Simulation summary

MgZn4O5 (space group I-4) was studied in GGA-PBEsol, where its volume per atom equals 11.8 Å^3/atom.
TaWSi4 (space group C2/m) was studied in PET-MAD-S 1.6 (machine-learned potential), where its volume per atom equals 13.8 Å^3/atom.
Bi<sub>2</sub>P<sub>2</sub>S<sub>3</sub> (space group C2/m) was studied in GGA-PBEsol (remark: doubtful: the cells may differ in a second way, such as a distortion that only some of them made, so their differences needn't come from the stated change), where its volume per atom equals 21.2 Å^3/atom.
NaPtInPb (space group F-43m) was studied in GGA-PBEsol, where its volume per atom equals 20.3 Å^3/atom.
α-ZrSi (space group Pnma) was studied in GGA-PBE, where its volume per atom equals 17.8 Å^3/atom. Experiment gives it a volume of 17.41 Å³/atom (diffraction).
ScTlSe<sub>2</sub> (space group R-3m) was studied in PET-MAD-S 1.6 (machine-learned potential), where its volume per atom equals 26.2 Å^3/atom.
Ni (space group Fm-3m) was studied in GGA-PBEsol, where its volume per atom equals 10.4 Å^3/atom. Measurements on it find a volume of 10.94 Å³/atom (diffraction).
Within RPBE, tetragonal WO<sub>3</sub> (space group P4/nmm) is found to have a volume per atom of 14.7 Å^3/atom. When WO3 (P4/nmm) is measured, the volume is 13.83 Å³/atom (diffraction).
In<sub>4</sub>GaNAs<sub>4</sub> (space group Imm2) was studied in MACE-MPA-0+D3(BJ) (machine-learned potential), where its volume per atom equals 24.4 Å^3/atom.
Within r2SCAN+rVV10, YAl<sub>5</sub>N<sub>6</sub> (space group C2/m) is found to have a volume per atom of 9.4 Å^3/atom.
Within PET-OMAD-S (machine-learned potential), PtPdSi<sub>2</sub> (space group Pmc2<sub>1</sub>) is found to have a volume per atom of 14.7 Å^3/atom.
orthorhombic NiGe (space group Pnma) was studied in GGA-PBEsol, where its volume per atom equals 13.1 Å^3/atom. As measured, it has a volume of 13.40 Å³/atom (diffraction).
Within GGA-PBE, ZnO (space group F-43m) is found to have a volume per atom of 12.4 Å^3/atom. As measured, ZnO (P63mc) has a volume of 11.80 Å³/atom (diffraction).
Within Stillinger-Weber (force field), zinc-blende ZnTe is found to have a volume per atom of 28.4 Å^3/atom. When it is measured, the volume is 28.08 Å³/atom (diffraction).
InGa<sub>2</sub>Al<sub>2</sub>P<sub>5</sub> (space group R3m) was studied in GGA-PBEsol, where its volume per atom equals 21.3 Å^3/atom.
Within GGA-PBE, Sr<sub>2</sub>HfTiO<sub>6</sub> (space group Fm-3m) is found to have a volume per atom of 13.3 Å^3/atom.